Calculated properties

r2SCAN+rVV10 predicts that orthorhombic Cs2ZnTe2 [Ibam] has a volume of 41.9 Å³ per atom.

r²SCAN predicts that orthorhombic CoB [Pnma] has a volume of 7.5 Å³ per atom. When it is measured, the volume is 7.86 Å³/atom (diffraction).